DFT results

Formula & Symmetry & Case & Method & Remark & Result & experiment \\
\hline
InAl$_3$As$_2$Sb$_2$ & Pmm2, No. 25 & - & DFT (PBE) & - & volume per atom 28.2 Å3/atom & - \\
BaIr$_2$P$_2$ & I4/mmm, No. 139 & $\mathrm{Ir_{P}}^{×}$ defect, supercell size: 25 atoms, reference: pure elements & r2SCAN meta-GGA & doubtful: it includes the strain energy of another functional's geometry & formation enthalpy 1.30 eV & - \\
NaC & Immm & - & r2SCAN meta-GGA & - & computed bandgap 3.78 eV & - \\
Y2TaNbO8 & C2 & neutral O vacancy (site 2 of 4), 24-atom cell & DFT (PBE) & - & computed widest DOS gap near the Fermi level E$_F$ 2.453 eV; computed occupied-unoccupied gap 1.000 eV & - \\
Si$_2$CGe & P3m1, No. 156 & (11$\bar{2}$0) surface plane, t$_{film}$ = 8.6 Å & DFT (PBEsol) & - & surface energy per unit area 0.39 J m-2 & - \\
WZ aluminium arsenide & - & (10$\bar{1}$0) surface plane, t$_{film}$ = 7.0 Å & r2SCAN+D3(BJ) & - & CBM depth below vacuum 3.75 eV & AlAs (F-43m): electron affinity = 3.5 eV (approximate value) \\
CdPtF$_6$ & R$\bar{3}$, No. 148 & $\mathrm{V_{Cd}}^{×}$ defect, 32-atom supercell & DFT-LDA & - & net spin magnetization integrated over the cell 2 Bohr magnetons; maximum site-projected spin moment 0.284 Bohr magnetons & - \\
PtNiGeSi & P2$_1$, No. 4 & (100) surface plane, t$_{film}$ = 9.7 Å & DFT (PBEsol) & doubtful: it includes the strain energy of another functional's geometry & surface energy per unit area 0.89 J m-2 & - \\
InGaN$_2$ & Cm, No. 8 & - & HSE06@PBE & - & computed minimum direct energy gap 1.663 eV & In0.5Ga0.5N (alloy, wurtzite, P63mc): band gap = 1.75 eV (film, 295 K, optical absorption) \\
CoNiGeSi & P4mm, No. 99 & (110) surface plane, t$_{film}$ = 8.9 Å & DFT (PBE) & - & E$_{vac}$ − E$_F$ 4.76 eV & - \\
InGaCuO$_4$ & R3m, No. 160 & $\mathrm{V_{In}}^{×}$ defect, supercell size: 28 atoms, reference: pure elements & DFT (PBE) & - & formation enthalpy 5.33 eV & - \\
Fe$_2$Ni$_3$Al$_5$ & C2/m, No. 12 & - & EAM (force field) & - & lowest optical phonon frequency at Γ (imaginary shown as negative) 70.50 1/cm & - \\
Nb$_2$WMo$_2$ & Fmm2, No. 42 & (010) surface plane, t$_{film}$ = 4.6 Å & DFT (PBE) & - & D(E) averaged from about 0.2 eV below to about 0.2 eV above E$_F$ 1.135 states/eV per atom & - \\
collapsed tetragonal calcium iron arsenide & I4/mmm, No. 139 & (100) surface plane, t$_{film}$ = 3.9 Å & DFT-LDA & doubtful & E$_{vac}$ − E$_F$ 4.36 eV & CaFe2As2 (122-type iron arsenide, I4/mmm): work function = 2.7 eV ((001) face, photoemission spectroscopy) \\
BaNCSCl & P2$_1$/m, No. 11 & - & rev-vdW-DF2 & - & computed bandgap 3.95 eV & - \\
chalcopyrite magnesium silicon arsenide & - & - & AM05 & doubtful: it includes the strain energy of another functional's geometry & E$_f$ -0.29 eV per atom & - \\
WNbS$_2$Se$_2$ & P3m1, No. 156 & $\mathrm{Li_{i}}^{×}$ defect, supercell size: 24 atoms, reference: pure elements & DFT (PBE) & doubtful: it includes the strain energy of another functional's geometry & formation enthalpy -1.69 eV & - \\
MgLuIn$_3$Ga$_3$ & P$\bar{4}$m2, No. 115 & $\mathrm{Mg_{Ga}}^{×}$ defect (next to 2 Ga, 6 In, 2 Lu and 2 Mg), 32-atom supercell & DFT (PBEsol) & - & D(E) averaged from about 0.4 eV below to about 0.4 eV above E$_F$ 0.427 states/eV per atom & - \\
CuPt-ordered InGaSb$_2$ & R3m, No. 160 & $\mathrm{Sn_{Sb}}$ defect (next to 3 Ga and 1 In), substituted fraction x = 1/14 & DFT (PBE) & doubtful & D(E) averaged from about 0.4 eV below to about 0.4 eV above E$_F$ 0.153 states/eV per atom & - \\
TiSiC$_2$ & P3m1, No. 156 & $\mathrm{Sc_{Ti}}$ defect (site 1 of 3), substituted fraction x = 1/9 & TPSS & doubtful: it includes the strain energy of another functional's geometry & substitution energy E$_{sub}$ 1.04 eV & - \\
3C-metallic silver & - & $\mathrm{Pd_{Ag}}$ defect, substituted fraction x = 1/27 & DFT (PBEsol) & - & substitution energy E$_{sub}$ -0.14 eV & - \\
ZrWC$_2$ & P$\bar{6}$m2, No. 187 & (11$\bar{2}$0) surface plane, t$_{film}$ = 6.1 Å & DFT (PBEsol) & doubtful & D(E) averaged from about 0.2 eV below to about 0.2 eV above E$_F$ 0.381 states/eV per atom & - \\
MnPtS4 & P2/m & sheet, 2 layers & rev-vdW-DF2 & - & net spin moment 0.50 μ_B/atom & - \\
In$_2$TeSe & R3m, No. 160 & two-dimensional crystal, 2 layers thick & HSE06@PBE & doubtful & CBM depth below vacuum 4.03 eV & - \\
Li3Si2 & P4/mbm & - & MACE-MPA-0 (machine-learned potential) & - & volume per atom 15.4 Å3/atom & - \\
Mo$_2$Pt$_3$Au$_3$ & P4mm, No. 99 & - & DFT (PBE) & - & computed bandgap 0.00 eV & - \\
B1 hafnium(IV) carbide & - & (001) surface plane, t$_{film}$ = 4.7 Å & PET-OMat-S (machine-learned potential) & - & surface energy per unit area 1.79 J m-2 & HfC (phase not stated): mean surface energy = 2.13 J/m² (1723 K, multiphase equilibrium) \\
ReSTe & F-43m & (001) surface, 5.1 Å film & DFT (PBE) & - & E$_{vac}$ − E$_F$ 4.75 eV & - \\
CoPd & P6$_3$/mmc, No. 194 & (10$\bar{1}$0) surface plane, t$_{film}$ = 4.6 Å & DFT (PBEsol) & - & E$_{vac}$ − E$_F$ 5.13 eV & - \\
guanajuatite (bismuth triselenide) & - & (100) surface plane, t$_{film}$ = 11.7 Å & optB86b-vdW & doubtful: it includes the strain energy of another functional's geometry & surface energy per unit area 0.26 J m-2 & - \\
Pt$_2$Ga$_3$ & P$\bar{3}$m1, No. 164 & (0001) surface plane, t$_{film}$ = 5.2 Å & DFT (PBEsol) & - & D(E) averaged from about 0.2 eV below to about 0.2 eV above E$_F$ 0.398 states/eV per atom & - \\
coesite (SiO2) & C2/c & B substituting for Si (site 2 of 2), 1 in 8 & DFT (PBE) & - & computed widest DOS gap near the Fermi level E$_F$ 5.393 eV; computed occupied-unoccupied gap 0.000 eV & undoped SiO2 (phase not stated): band gap = 9.0 eV (300 K) \\